## CsCl-type RhIn (Pm3̄m, #221), biaxial ε∥ = +1%, (110) plane
PBEsol results
cell volume per atom: 16 Å³ per atom
observed: unstrained RhIn (Pm-3m): volume = 16.32 Å³/atom (diffraction)

## B2 CoSi
WC results
cell volume per atom: 10 Å³ per atom

## orthorhombic Ir₇Pt (Fmm2, #42)
PBEsol results
cell volume per atom: 14 Å³ per atom

## triclinic Al₄Si₂SeS (P1, #1)
HSE06 results
cell volume per atom: 23 Å³ per atom

## rhombohedral ordered Sc₂Se₁.₅Te₁.₅ (R3̄m, #166), biaxial ε∥ = +1.5%, (0001) plane
SevenNet-0+D3(BJ) (machine-learned potential) results
cell volume per atom: 26 Å³ per atom

## WMo3S6Se2 (Imm2), at 2 GPa
PET-MAD-S 1.6+D3(BJ) (machine-learned potential) results
cell volume per atom: 18 Å³ per atom

## TaSn2SSe5 (P3m1), -2.25% biaxial strain in the (0001) plane
rev-vdW-DF2 results
cell volume per atom: 24 Å³ per atom

## cubic TiCu₅ (F4̄3m, #216), uniaxial strain ε = +1% along [110]
HSE06 results
cell volume per atom: 13 Å³ per atom

## CdPbSeTe (P4/nmm), at 4 GPa
WC results
cell volume per atom: 27 Å³ per atom

## U2Nb (P6/mmm)
PET-OMat-S (machine-learned potential) results
cell volume per atom: 19 Å³ per atom

## triclinic C₈H₁₂Se₄ (P1̄, #2)
r²SCAN+D3(BJ) results
cell volume per atom: 12 Å³ per atom

## orthorhombic Ca₂Pd₂Al (Fdd2, #43)
PBEsol results
cell volume per atom: 21 Å³ per atom

## HfZrS2Se2 (Pm)
rVV10 results
cell volume per atom: 24 Å³ per atom

## Ti3IrNi3Si5 (R3m), +2% biaxial strain in the (0001) plane
PBEsol results
cell volume per atom: 15 Å³ per atom

## CrPt5 (Cmmm)
MACE-MPA-0 (machine-learned potential) results
cell volume per atom: 15 Å³ per atom

## monoclinic Ag₄CuNiSn₂ (Pm, #6), uniaxial strain ε = -1% along [100]
PBEsol results
cell volume per atom: 16 Å³ per atom